Simulation summary

| crystal | symmetry | case | method | remark | highest-frequency Γ mode without LO–TO splitting [cm-1] | experiment |
|---|---|---|---|---|---|---|
| CoCuPd8 | Cmmm | - | PET-OMat-S (machine-learned potential) | without LO-TO splitting | 223 | - |
| Br3ClRb4 | #221 | [110] axis strained by +2.4%, remaining dimensions unchanged | BEEF-vdW | without LO-TO splitting | 93 | - |
| Ca2AlSi3 | Imm2 | - | PBEsol | without LO-TO splitting | 460 | - |
| HgW8 | #139 | fixed Ta8Hg cell | PBEsol | without LO-TO splitting | 184 | - |
| As5In4Sb | #44 | fixed In4GaAs5 cell | PBEsol | without LO-TO splitting | 244 | - |
| beta-cristobalite SiO2 | I-42d | +4.5% biaxial strain in the (110) plane, other dimensions held | HSE06 | without LO-TO splitting | 1173 | unstrained SiO2 (rutile (stishovite), P42/mnm): highest zone-centre phonon = 967 cm⁻¹ (Raman scattering) |
| V4Mo | R-3m | at 4 GPa | PET-OMAD-S (machine-learned potential) | without LO-TO splitting | 266 | - |
| kotulskite (palladium monotelluride) | - | uniaxial strain ε = +2.4% along [1-100] | r2SCAN | without LO-TO splitting | 170 | - |
| ZrMoS4 | Pmmn | - | r2SCAN+rVV10 | without LO-TO splitting | 393 | - |
| S4Se3Zn7 | #160 | - | Stillinger-Weber (force field) | without LO-TO splitting | 462 | - |
| CN3Nb2V2 | #156 | - | PET-MAD-S 1.6 (machine-learned potential) | without LO-TO splitting | 675 | - |
| BaCuMg | #129 | - | WC | doubtful: it relaxed to a cell whose proportions differ from the given one's by over 8%; without LO-TO splitting | 259 | - |
| Co3Ga2B2 | Cmmm | on the lattice of Co3Al2B2 | PET-OMat-S (machine-learned potential) | without LO-TO splitting | 877 | - |
| AlCo2IrPt2 | #99 | - | r2SCAN | without LO-TO splitting | 322 | - |
| Cl4SeTe3Zr2 | #8 | +1.5% [100]/[010] shear strain | r2SCAN | without LO-TO splitting | 280 | - |
| In2N4SnZn | #82 | +6.75% [100]/[001] shear strain | PET-OMat-S+D3(BJ) (machine-learned potential) | without LO-TO splitting | 603 | - |